Q: What does r2SCAN+U give for FeGaO24P6Ti2Zn2 (R3)?
A: The mean atomic volume is 12 Å3/atom.

Task: estimate the DFT-r2SCAN result for Au4Tl3Sn4 (Immm).
Answer: mean atomic volume 25 Å3/atom

In the lab, AgBaSe3Y (Cmcm) shows a volume of 26.36 Å³/atom (diffraction).
Task: estimate the DFT-r2SCAN result for AgBaSe3Y (Cmcm).
Answer: mean atomic volume 27 Å3/atom

Q: What does DFT-r2SCAN give for Cd2Li2O3 (C2/m)?
A: The mean atomic volume is 12 Å3/atom.